First-principles data

crystal, symmetry, experimental value, theory, bulk modulus [GPa]
CaFeSi2O6, C2/c, bulk modulus = 120.4 GPa (Brillouin scattering), "BEEF-vdW, Reuss's bound, as under hydrostatic pressure", 92
HT-lithium cobalt oxide, -, bulk modulus = 149 GPa, "HSE06, Reuss's bound, as under hydrostatic pressure", 161